Ga9ZrSc2 (#123), neutral Zr_Sc, simulation box of 24 atoms | DFT-r2SCAN (remark: doubtful) | density of states within about 0.4 eV of the Fermi level 0.369 states/eV per atom
Ba3Zn2Sn2 (C2/m) | mBEEF | density of states within about 0.4 eV of the Fermi level 0.569 states/eV per atom
ZnIrMg (#107) | MS-B86bl (remark: doubtful: it includes the strain energy of another functional's geometry) | energy of formation -0.23 eV per atom
Al2Ni3Pt4 (#12), Au_Pt (next to 4 Al, 4 Ni and 4 Pt), substitution level 1/16 | vdW-DF (remark: doubtful: it includes the strain energy of another functional's geometry) | substitution energy 0.86 eV
CuAgLa2 (#123), (110) surface plane, t_film = 13.1 Å | WC (remark: doubtful: it includes the strain energy of another functional's geometry) | surface energy 0.89 J/m²
TiSrO3 (#11), (010) surface plane, t_film = 5.8 Å | DFT-PBEsol | electron affinity 1.56 eV [experimental value: TiSrO3 (Pm-3m): electron affinity = 3.9 eV]
CuPd2Fe (#123) | DFT (LDA) | net moment 0.86 μB per atom
VZrSe4 (#10), As_Se (next to 1 V and 2 Zr), x_As = 6.25% | r2SCAN+D3(BJ) | density of states within about 0.4 eV of the Fermi level 0.449 states/eV per atom | spin polarisation near the Fermi level 57.15 % | net spin moment of the cell 4.019 μB | largest spin moment on one atom 1.497 μB
Au2Ba8P (#12), (100) surface plane, t_film = 13.2 Å | DFT-PBEsol | mean distance to the nearest neighbour 3.123 Å | distance between the film's outermost nuclei 10.71 Å | shortest distance between two atoms 2.976 Å
Ca4Po3Te (Pm-3m) | DFT-HSE06 | energy of formation -1.65 eV per atom
ZnMo3 (#223), W_Mo, substitution level 1/24 | PET-OMat-S (machine-learned potential) | substitution energy 0.21 eV
Sn5S8Se2 (#164) | B1WC | calculated widest gap near the Fermi level 1.689 eV | calculated gap between filled and empty levels 1.689 eV [experimental value: SnS1.6Se0.4 (alloy, P-3m1): optical gap = 1.9 eV (300 K, piezoreflectance)]